Computed values

[DFT (r2SCAN)] L10 NbIr, Ca dopant on an Ir site, 1 in 16: substitution energy E_sub = 3.35 eV
[DFT (r2SCAN)] Sr2MgTeO6 [C2/m], Lu substituting for Sr, 1 in 6: substitution energy E_sub = 0.90 eV
[optPBE-vdW] Hf2Ni2Zn3 [C2/m, no. 12]: density of states N(E) averaged over approximately EF ± 0.2 eV = 0.577 states/eV per atom
[SG4] BaCo2Ga9 [P6/mmm, no. 191], neutral Ga-site vacancy (10-fold site), 24-atom cell: density of states N(E) averaged over approximately EF ± 0.4 eV = 0.361 states/eV per atom
[DFT (r2SCAN)] ordered Mg0.125Cd0.875Se0.375Te0.625 [Cm, no. 8], As dopant on a Se site (site 1 of 2), 1 in 6: substitution energy E_sub = 2.12 eV
[hybrid DFT (HSE06)] Y3PO3 [P-1, no. 2], neutral O-site vacancy (site 3 of 3), 28-atom cell: calculated widest band gap in the vicinity of the Fermi level = 1.379 eV, calculated gap between the highest occupied and lowest unoccupied levels = 1.379 eV
[TM] La2Cu2O5 [Pbam, no. 55], W dopant on a La site, 1 in 8: density of states N(E) averaged over approximately EF ± 0.4 eV = 0.201 states/eV per atom
[hybrid DFT (HSE06)] SrMg2Ag4 [I4/mmm], (100) surface, 3.6 Å film (remark: doubtful): density of states N(E) averaged over approximately EF ± 0.2 eV = 0.452 states/eV per atom
[DD-RSH-CAM] TiSi3O8 [Immm, no. 71]: calculated E_gap = 5.25 eV
[hybrid DFT (HSE06)] MgAgInSe3(010) [Cm, no. 8], 4.2 Å film: IP = 6.31 eV
[DFT (r2SCAN)] Ti6Ga2C [P-62m, no. 189], neutral C-on-Ga antisite defect, 27-atom cell, from the pure elements: defect formation energy = 1.39 eV
[hybrid DFT (HSE06)] RbMnO4 (rubidium permanganate) [Pnma, no. 62]: volume per atom = 18.3 Å^3/atom [experimental value: volume = 17.42 Å³/atom (diffraction)]
[SCAN+rVV10] Hf4TaN4(001) [I4/m, no. 87], 4.5 Å film: calculated E_gap = 0.00 eV
[DFT (r2SCAN)] Na3LiMn2Br4Cl4 [Pm]: total magnetic moment per atom = 0.71 μB per atom
[DFT (r2SCAN)] Ru3Pt2Ni [P3m1]: density of states N(E) averaged over approximately EF ± 0.2 eV = 1.207 states/eV per atom, G_VRH = 104.8 GPa, Young's modulus (Voigt–Reuss–Hill average) = 280.6 GPa, elastic stiffness c11 = 458.0 GPa, elastic stiffness c12 = 212.2 GPa, elastic stiffness c13 = 200.3 GPa
[DFT (PBEsol)] Ti2Cu3Al(010) [Cmmm, no. 65], 12.7 Å film: density of states N(E) averaged over approximately EF ± 0.2 eV = 0.865 states/eV per atom, spin polarization near EF = 6.62 %, highest spin magnetic moment among all atomic sites = 0.498 Bohr magnetons
[DFT (r2SCAN)] Ta6Nb5 [C2/m], (100) surface, 11.7 Å film: density of states N(E) averaged over approximately EF ± 0.2 eV = 1.220 states/eV per atom
[hybrid DFT (HSE06)] Ga2Te5 (digallium pentatelluride) [I4/m, no. 87], vanadium dopant on a Te site (3-fold site), 1 in 20: calculated widest band gap in the vicinity of the Fermi level = 0.623 eV, calculated gap between the highest occupied and lowest unoccupied levels = 0.623 eV, cell spin magnetic moment = 3 Bohr magnetons, highest spin magnetic moment among all atomic sites = 2.642 Bohr magnetons [experimental value: Ga2Te5 (I4/m): smallest direct gap = 1.36 eV (film, optical absorption corrected for scattering)]
[DFT (PBEsol)] CuHgSI [Pna2_1, no. 33]: volume per atom = 25.4 Å^3/atom [experimental value: volume = 26.11 Å³/atom (diffraction)]
[hybrid DFT (HSE06)] LiFePb2O6, (010) thin film, about 8 Å thick (on the ordered crystal's own axes), with Hf for the outermost Pb (remark: doubtful: the cells may be in different spin or electronic states, so their differences needn't come from the stated change): highest spin magnetic moment among all atomic sites = 3.358 Bohr magnetons
[PET-OMAD-S (machine-learned potential)] ordered Sn0.5Ge3.5C [I-4m2, no. 119]: volume per atom = 18.9 Å^3/atom
[rev-vdW-DF2] Ni5SiAs [P4/mmm]: density of states N(E) averaged over approximately EF ± 0.4 eV = 0.527 states/eV per atom
[hybrid DFT (HSE06)] SrYCuSe3 [P21/m], (010) surface, 8.1 Å film: surface energy γ = 0.69 J m-2
[DFT (r2SCAN)] alpha-TiCr2: a-axis length = 6.809 angstrom, mass density = 6.391 g/cm3, average nearest-neighbor distance = 2.546 angstrom, mean Ti–neighbor distance (16 nearest neighbors) = 2.854 angstrom [experimental value: a = 6.993 Å (C15)]
[MS-PBEl] In2Ga2Al3N7 [R3m, no. 160], Ge dopant on a Ga site (site 1 of 2), 1 in 6: calculated gap between the highest occupied and lowest unoccupied levels = 0.000 eV
[hybrid DFT (HSE06)] CsGaBiH [P3m1], (11-20) surface, 13.6 Å film: calculated E_gap = 1.57 eV
[DFT (PBEsol)] SrAuAs(11-20) [P-6m2, no. 187], 8.9 Å film: IP = 3.71 eV
[DFT (r2SCAN)] Ti4MnSe8 [R-3m, no. 166]: a-axis length = 7.199 angstrom, cell parameter along the c axis = 19.11 angstrom
[PBEsol+SOC] U2Ir2In(100) [P4/mbm, no. 127], 3.8 Å film: vacuum work function = 3.33 eV
[DFT (LDA)] CsIn3 [F222, no. 22], neutral In-site vacancy (6-fold site), 24-atom cell, In-rich (remark: doubtful: it includes the strain energy of another functional's geometry): defect formation energy = 1.25 eV
[DFT (r2SCAN)] Pt3In2 [P6_3/mmc, no. 194], Na dopant on an In site (site 2 of 3), 1 in 16 (remark: doubtful): substitution energy E_sub = 1.62 eV
[hybrid DFT (HSE06)] In3Ga2P4As [I-4m2], Zn substituting for In (next to 2 As and 2 P), 1 in 9: calculated widest band gap in the vicinity of the Fermi level = 1.336 eV, calculated gap between the highest occupied and lowest unoccupied levels = 0.000 eV